First-principles data

Formula	Symmetry	Case	Functional	Volume [Å³/atom]	measured
Hg2AuAg3O8	P-1	-1% axial strain in the [100] direction	DFT (PBEsol)	12.8	-
Ge2SeTe	Cm	-	r2SCAN+rVV10	26.1	-
AuPd2CuSn2	P3m1	-	AM05	16.6	-
Ge	Pm-3n	-	r2SCAN meta-GGA	19.2	Ge (Fd-3m): volume 22.64 Å³/atom (298 K, diffraction)